Calculated properties

r2SCANh predicts that Sn7SbO16 in Immm has a volume of 12.2 Å³/atom.
HSE predicts that AlSiCN in P3m1 (no spin) has a volume of 10.4 Å³/atom.
r²SCAN gives Gd2NBr3 in P-1 a volume of 27.2 Å³/atom. In the lab, Gd2NBr3 (P-1) shows a volume of 26.43 Å³/atom (diffraction).
r2SCAN+rVV10 predicts that Ag2HgGeTeS3 in P1 has a volume of 24.3 Å³/atom.
r²SCAN gives Co3InSn2 in P6/mmm a volume of 17.2 Å³/atom.
PBE0 gives Zn7NiHf8F48 in R-3 a volume of 16.3 Å³/atom.
r²SCAN gives Na4US5 in I4/m a volume of 22.2 Å³/atom.
r2SCAN+rVV10 predicts that Sr3GaAlP4 in C2 has a volume of 24.7 Å³/atom.